MS2 predicts that the (11-20) surface of α-GeTe in R3m (8.5 Å film) has a calculated minimum direct band gap of 0.820 eV. DFT-PBEsol predicts that the (110) surface of zinc-blende AlP in F-43m (11.7 Å film) has a calculated minimum direct band gap of 1.633 eV. As measured, bulk AlP (F-43m) has a smallest direct gap of 3.62 eV (experimental value from Madelung's handbook). PBE+D3(BJ) gives CuPt-ordered In0.5Al0.5P in R3m a calculated minimum direct band gap of 1.629 eV. Experimentally, In0.5Al0.5P (alloy, F-43m) has a smallest direct gap of 2.61 eV (film, 6e+17 carriers per cm³, p-type cladding layer in laser structure, photoreflectance). DFT-PBE gives hexagonal zinc sulfide(11-20) surface (t_film = 3.8 Å) a calculated minimum direct band gap of 3.098 eV. When bulk ZnS (2H, P63mc) is measured, the band gap is 3.91 eV (2 K, gap at Gamma). RPBE gives the (110) surface of antifluorite Li2Se in Fm-3m (8.5 Å film) a calculated minimum direct band gap of 3.457 eV. DFT-PBEsol predicts that ordered Cd0.5Zn0.5Se(11-20) surface in P3m1 (t_film = 4.1 Å) has a calculated minimum direct band gap of 2.391 eV. In the lab, bulk Cd0.5Zn0.5Se (alloy, F-43m) shows a band gap of 2.1 eV (experimental value quoted from Adachi's 2009 compilation). DFT-r2SCAN predicts that the (11-20) surface of Ge2SiC in P3m1 (8.8 Å film) (remark: doubtful: the gap is so narrow that the bands may be crossed or inverted) has a calculated minimum direct band gap of 0.270 eV. DFT-HSE06 predicts that In2GaPAs2 in P3m1 has a calculated minimum direct band gap of 0.714 eV. PBE+D3(BJ) gives a two-dimensional structure of ordered InSe0.5S0.5 in Cm (N = 2 layers) a calculated minimum direct band gap of 1.256 eV. RPBE+D3 gives a (100) slab of PbCaO2 (lead calcium oxide) in Pmma (t_film = 9.8 Å) a calculated minimum direct band gap of 1.341 eV. HSE03 gives a two-dimensional structure of boron nitride in P-6m2 (N = 4 layers) a calculated minimum direct band gap of 5.577 eV. When BN (hexagonal (layered), P63/mmc) is measured, the smallest direct gap is 6.42 eV (film, 300 K, photocurrent excitation spectroscopy). PBE+D4 predicts that ordered Mg0.5Zn0.5O in P4/mmm has a calculated minimum direct band gap of 2.918 eV. In the lab, Mg0.5Zn0.5O (alloy, P63mc) shows a band gap of 4.5 eV (film). DFT-PBE gives KSrCO3F(11-20) surface in P-6m2 (t_film = 10.5 Å) a calculated minimum direct band gap of 3.625 eV. In the lab, bulk KSrCO3F (P-6m2) shows an optical gap of 6.36 eV (single crystal, UV transmission cut-off wavelength). HSE03 gives the (11-20) surface of LiScS2 in P-6m2 (17.4 Å film) a calculated minimum direct band gap of 2.046 eV. HSE06@PBE predicts that ordered Hf0.5Zr0.5S2 in P2/m has a calculated minimum direct band gap of 1.820 eV. DFT-HSE06 gives alpha-cristobalite SiO2 in P41212 a calculated minimum direct band gap of 7.562 eV. In the lab, SiO2 (P42/mnm) shows an optical gap of 8.75 eV (single crystal, 290 K, optical absorption threshold). HSE06@PBE predicts that a two-dimensional structure of rhombohedral bismuth telluride in R-3m (number of layers: 1) has a calculated minimum direct band gap of 1.681 eV. Experiment gives bulk Bi2Te3 (R-3m) a smallest direct gap of 0.18 eV. HSE06@PBE gives ordered Mg0.5Hg0.5Se(11-20) surface in P3m1 (t_film = 6.4 Å) a calculated minimum direct band gap of 2.557 eV. HSE06@PBE predicts that Ge3SSeTe(010) surface in Cm (t_film = 10.0 Å) has a calculated minimum direct band gap of 1.103 eV. DFT-PBE gives a (11-20) slab of GaAlO3 (gallium aluminum oxide) in R3c (t_film = 4.9 Å) a calculated minimum direct band gap of 1.910 eV. When GaAlO3 (alloy, R-3c) is measured, the band gap is 6.45 eV (film, XPS energy-loss onset). vdW-DF gives SnGe2SeTe2(010) surface in P3m1 (t_film = 8.5 Å) a calculated minimum direct band gap of 0.950 eV. r2SCAN+rVV10 predicts that the (11-20) surface of PbSnSTe in R3m (4.3 Å film) has a calculated minimum direct band gap of 1.529 eV. r2SCAN+rVV10 predicts that thortveitite-type yttrium disilicate(110) surface (t_film = 16.1 Å) has a calculated minimum direct band gap of 4.804 eV. DFT-HSE06 predicts that a (001)-oriented film of Rb2CaH4 (rubidium calcium hydride) (thickness ≈ 15 Å, Cl substituted for the outermost H) has a calculated minimum direct band gap of 5.038 eV.